DFT (r2SCAN) gives TiTaGe2 (space group No. 47) a V/N of 16.2 Å^3/atom. DFT (LDA) predicts that Pb2ZnSTe2 (space group No. 164) (remark: without LO-TO splitting) has a highest-frequency Γ mode without LO–TO splitting of 196 1/cm. PET-OMAD-S+D3(BJ) (machine-learned potential) gives zinc-blende GaP (space group F-43m) (-0.5% biaxial strain in the (001) plane) a V/N of 19.4 Å^3/atom. When unstrained GaP (F-43m) is measured, the volume is 20.24 Å³/atom (diffraction). PBEsol on HSE06 bands + spin-orbit coupling gives zincblende BeSe ((001)-plane biaxial strain: -1.5%) an isotropically averaged electron mobility μe at room temperature of 672.5 cm²/Vs, a mean electron mobility in the plane of strain at room temperature of 572.7 cm²/Vs, an electron mobility μe normal to the strain plane at room temperature of 872.0 cm²/Vs, a 300 K hole mobility μp, avg. over crystal directions of 430.2 cm²/Vs, a mean μp within the strained plane at room temperature of 452.9 cm²/Vs and a hole mobility perpendicular to the strained plane at room temperature of 384.7 cm²/Vs. HSE06@PBE predicts that zinc-blende BP (space group F-43m) has a calculated bandgap of 1.96 eV. Measurements on it find a band gap of 2.0 eV (zinc blende). DFT-PBEsol predicts that Pt2Si (space group I4/mmm) (at 4 GPa) has a calculated bandgap of 0.00 eV. DFT-PBEsol predicts that MgSiO3 (space group No. 167) (remark: without LO-TO splitting) has a highest-frequency Γ mode without LO–TO splitting of 1043 1/cm. Experiment gives MgSiO3 (R-3) a highest zone-centre phonon of 802 cm⁻¹ (powder, 293 K, Raman spectroscopy). DFT (r2SCAN) gives ε-ZrH2 (space group No. 139) a room-temperature resistivity of 14.6 micro-ohm cm.